Calculated properties

compound	symmetry	system	functional	calculated band gap E_g [eV]	experimental value
Fe6TiSi6	P6/mmm	-	r²SCAN	0.0	-
In	I4/mmm	at 2 GPa	WC	0.0	In (I4/mmm) at ambient pressure: band gap 0 eV (a metal, no gap)